Computed values

Task: estimate the DFT-PBEsol result for Ni2AlMo3 in No. 156 (remark: without LO-TO splitting).
Answer: highest zone-center phonon frequency 366 cm-1

Q: What does DFT-HSE06 give for ZnNiY2 in No. 123?
A: The formation energy is -0.38 eV/atom.

Task: estimate the SG4 result for SnHgPbMgTe4 in No. 10.
Answer: formation energy -0.34 eV/atom

Q: What does DFT-PBEsol give for SnSi3 in P3m1 (+1.5% biaxial strain in the (0001) plane, other dimensions held)?
A: The energy relative to the unstrained cell is 5.470 meV/atom and the mean in-plane stress, positive in tension is 2.504 GPa.

Q: What does optPBE-vdW give for RhNi3 in No. 221?
A: The volume is 11.9 Å³/atom.

Q: What does DFT (LDA) give for AlAg3B8 in No. 191?
A: The formation energy is 0.36 eV/atom.

Task: estimate the TPSS result for YbAg2Si2 in Fmmm.
Answer: density of states within about 0.4 eV of the Fermi level 0.272 states/eV per atom

Task: estimate the DFT-r2SCAN result for PdKRbBr4 in No. 47.
Answer: mean electron effective mass 0.88 m_e

Q: What does PET-MAD-S 1.6 (machine-learned potential) give for Pb3SnTe4 in P4/mmm?
A: The volume is 34.5 Å³/atom.

Task: estimate the PET-OMAD-S (machine-learned potential) result for ScInN2 in Pmmn.
Answer: volume 11.8 Å³/atom

Task: estimate the DFT-r2SCAN result for ZnCd2SeTe2 in No. 44 (remark: without LO-TO splitting).
Answer: highest zone-center phonon frequency 183 cm-1

Task: estimate the DFT-PBEsol result for AlTlMn4 in No. 65 (remark: without LO-TO splitting).
Answer: highest zone-center phonon frequency 353 cm-1

Q: What does DFT-PBEsol give for SnSiO4 in No. 20?
A: The elastic Debye temperature is 267.7 K.

Q: What does DFT-PBEsol give for famatinite Cu3SbS4 in No. 121 ([100] axis strained uniaxially by +1%) (remark: without LO-TO splitting)?
A: The highest zone-center phonon frequency is 305 cm-1.
Experiment gives Cu3SbS4 (I-42m) a highest zone-centre phonon of 344 cm⁻¹ (film, Raman).

Task: estimate the DFT-HSE06 result for GaInAg2Te4 in No. 82.
Answer: calculated smallest direct gap 1.098 eV
In the lab, AgGa0.5In0.5Te2 (alloy, I-42d) shows a band gap of 1.14 eV (film, optical absorption).

Q: What does PET-OMat-S (machine-learned potential) give for TiY3N4 in No. 65?
A: The volume is 13.3 Å³/atom.